{"compound": "NaSrIn3P4", "space_group": "P-43m", "method": "DFT-HSE06", "calculated widest gap near the Fermi level [eV]": 0.883, "calculated gap between filled and empty levels [eV]": 0.883}
{"compound": "SnO", "space_group": "Pmn21", "system": "freestanding sheet, 3 layers", "method": "LAK", "electron affinity [eV]": 3.00, "lab value": "SnO (P4/nmm): electron affinity 3.8 eV (printed film about 4 nm thick, UPS)"}
{"compound": "In2Ga2Al2Sb5As", "space_group": "Pm", "method": "PET-OMat-S+D3(BJ) (machine-learned potential)", "longitudinal speed of sound in a polycrystal [km/s]": 4.010, "transverse speed of sound in a polycrystal [km/s]": 2.211, "elastic Debye temperature [K]": 236.5}
{"compound": "alpha-WB", "system": "P atom occupying a B lattice site, 12.5% P", "method": "DFT-PBE", "density of states within about 0.4 eV of the Fermi level [states/eV per atom]": 0.374}
{"compound": "ordered CdS0.5Se0.5", "space_group": "P3m1", "system": "(11-20) slab, 6.3 Å film", "method": "DFT-PBEsol", "surface energy [J/m²]": 0.36}
{"compound": "2H-SnS2", "space_group": "P-3m1", "system": "sheet, 4 layers", "method": "PBE+D3(BJ)", "electron affinity [eV]": 5.22, "lab value": "SnS2 (P-3m1): electron affinity 4.16 eV (single crystal, 300 K, slight surface contamination, possible band bending, XPS and IPES)"}
{"compound": "CoNi3Si8", "space_group": "Cmmm", "method": "DFT-PBEsol", "density of states within about 0.4 eV of the Fermi level [states/eV per atom]": 0.215}
{"compound": "Cs2GeCS", "space_group": "P-6m2", "method": "DFT-PBEsol", "energy of formation [eV per atom]": 0.32}
{"compound": "WS2", "space_group": "P63/mmc", "system": "freestanding sheet, 2 layers", "method": "optB88-vdW", "calculated band gap [eV]": 1.35, "lab value": "WS2 (2H, P63/mmc): optical gap 1.99 eV (monolayer, film, photoluminescence)"}
{"compound": "ordered Al0.5Ga0.5Sb", "space_group": "P-4m2", "method": "DFT-r2SCAN", "volume [Å³ per atom]": 29.1}
{"compound": "InGaS3", "space_group": "R32", "method": "DFT-PBE", "energy of formation [eV per atom]": -0.51}
{"compound": "Pt3Pd2Ni3Si4", "space_group": "Pm", "system": "Ge substituting for Si (next to 2 Ni, 1 Pd and 4 Pt), 1 in 8", "method": "DFT-PBE", "lattice constant a [Å]": 6.375, "lattice constant b [Å]": 3.570, "lattice constant c [Å]": 7.219, "mean distance from the doped site to its 7 nearest neighbours [Å]": 2.496, "change in volume per atom [%]": 1.120}
{"compound": "WC-type TaC", "system": "neutral C vacancy, 36-atom cell, Ta-rich", "method": "r2SCAN+SOC", "remark": "doubtful: it includes the strain energy of another functional's geometry", "defect formation energy [eV]": 0.31}
{"compound": "Cu6Hg3As4S12", "space_group": "R3", "system": "P atom occupying a S lattice site (site 4 of 4), 1 in 12", "method": "DFT (LDA)", "remark": "doubtful", "net spin moment of the cell [μB]": 0.001, "largest spin moment on one atom [μB]": 0.000}
{"compound": "Ga2AlAs2Sb", "space_group": "Cm", "system": "(010) surface, 8.4 Å film", "method": "HSE06@PBE", "calculated band gap [eV]": 1.56}
{"compound": "NbSe2", "space_group": "P63/mmc", "system": "sheet, 1 layer", "method": "DFT (LDA)", "remark": "doubtful: it includes the strain energy of another functional's geometry", "energy of formation [eV per atom]": -0.79}
{"compound": "Bi2SSe2", "space_group": "R-3m", "system": "freestanding sheet, 1 layer", "method": "PBE+D3", "ionization potential [eV]": 6.15}
{"compound": "ordered Mg0.375Zn0.625Te", "space_group": "Pmm2", "system": "neutral Te vacancy (site 5 of 5), 32-atom cell", "method": "DFT-PBEsol", "mean outward shift of the defect site's first shell of neighbours [Å]": -0.181, "largest shift of a host atom [Å]": 0.842}
{"compound": "TiNiSi2", "space_group": "Pmn21", "system": "(100) slab, 7.6 Å film", "method": "DFT-PBE", "mean distance to the nearest neighbour [Å]": 2.403, "distance between the film's outermost nuclei [Å]": 5.984, "shortest distance between two atoms [Å]": 2.315}
{"compound": "Na3In", "space_group": "I4/mmm", "system": "(100) slab, 4.8 Å film", "method": "DFT-PBEsol", "surface energy [J/m²]": 0.28}
{"compound": "InAl5N6", "space_group": "Cm", "system": "neutral N vacancy (site 3 of 6), 36-atom cell, from the pure elements", "method": "DFT-r2SCAN", "defect formation energy [eV]": 6.42}
{"compound": "PbCdTe2", "space_group": "R-3m", "system": "(11-20) surface, 8.7 Å film", "method": "DFT (LDA)", "ionization potential [eV]": 4.87}
{"compound": "KCo2In9", "space_group": "P6/mmm", "system": "neutral In vacancy (10-fold site), 24-atom cell", "method": "DFT-PBE", "density of states within about 0.4 eV of the Fermi level [states/eV per atom]": 0.525}
{"compound": "PbHgS2", "space_group": "R3m", "system": "(11-20) slab, 6.1 Å film", "method": "DFT-r2SCAN", "ionization potential [eV]": 5.53}
{"compound": "Ni2TlSe2", "space_group": "I4/mmm", "method": "DFT-PBEsol", "energy of formation [eV per atom]": -0.27}
{"compound": "ordered GaAs0.6Sb0.4", "space_group": "Cm", "system": "neutral As vacancy (site 3 of 3), 30-atom cell", "method": "PBE+D3(BJ)", "remark": "doubtful", "net spin moment of the cell [μB]": 0.474, "largest spin moment on one atom [μB]": 0.029}
{"compound": "ScTaO4", "space_group": "C2/c", "system": "(010) slab, 10.8 Å film", "method": "DFT-PBE", "surface energy [J/m²]": 0.86}
{"compound": "ZrVSi2", "space_group": "Pmn21", "system": "(100) slab, 5.5 Å film", "method": "DFT-PBE", "remark": "doubtful: it includes the strain energy of another functional's geometry", "surface energy [J/m²]": 1.77}
{"compound": "Sr2MgReO6", "space_group": "Fm-3m", "system": "S substituting for O, 1 in 24", "method": "DFT-PBE", "density of states within about 0.4 eV of the Fermi level [states/eV per atom]": 0.302, "spin polarisation near the Fermi level [%]": 59.45, "net spin moment of the cell [μB]": 3.907, "largest spin moment on one atom [μB]": 0.504}
{"compound": "Fe5Co4Pt", "space_group": "P4/mmm", "method": "DFT-PBE", "density of states within about 0.4 eV of the Fermi level [states/eV per atom]": 0.741, "spin polarisation near the Fermi level [%]": -54.54, "largest spin moment on one atom [μB]": 2.841}
{"compound": "ordered In0.5Ga0.5Se", "space_group": "R3m", "method": "PBE+D3(BJ)", "bulk modulus [GPa]": 29}
{"compound": "ordered Hf0.75Ti0.25O2", "space_group": "I-42m", "method": "SevenNet-l3i5 (machine-learned potential)", "volume [Å³ per atom]": 11.1}